DFT results

r2SCAN+D3(BJ) run on Janus SnSSe (P3m1, trigonal) finished: calculated band gap = 1.2 eV; vs measured: SnSSe (alloy, P-3m1): band gap = 1.59 eV (nanostructure, diffuse reflectance)
PBEsol run on Cd₇SnS₄Se₄ (Cmmm, orthorhombic) finished: E_f = -0.5 eV/atom